TiSeTe (space group #216), in the unit cell of HfSeTe | HSE06 | calculated energy band gap: 0.0 eV
NiPtMo2 (space group #65) | r2SCAN+rVV10 | calculated energy band gap: 0.0 eV
Heusler GaMnCo2 (space group #225), +3% [111] uniaxial strain | PBEsol+DMFT | calculated energy band gap: 0.0 eV [experimental value: unstrained GaMnCo2 (Fm-3m): band gap = 0 eV (a metal, no gap)]
GaIn4N5 (space group #166), in the unit cell of Sc4GaN5 | GGA-PBEsol | calculated energy band gap: 1.0 eV [experimental value: Ga0.2In0.8N (alloy, P63mc): band gap = 0.98 eV (film, 10 K, photoluminescence)]
CaSr3S4 (space group P4/mmm), +1.5% biaxial strain in the (100) plane | DD-RSH-CAM | calculated energy band gap: 4.2 eV
Zn2Rb2OSe2 (space group #12), +2% [100] uniaxial strain, lateral dimensions fixed | TASK | calculated energy band gap: 3.7 eV
orthorhombic CuGeO3 (space group #51), -1.5% [010] uniaxial strain, lateral dimensions fixed | HSE06+D3(BJ) (remark: not the ground state) | calculated energy band gap: 3.4 eV [experimental value: unstrained CuGeO3 (Pmma): optical gap = 3.5 eV (roughly, at an unstated temperature, from the absorption edge)]
AgCu4Au (space group #216), in the unit cell of AuCu4In | HSE06 | calculated energy band gap: 0.0 eV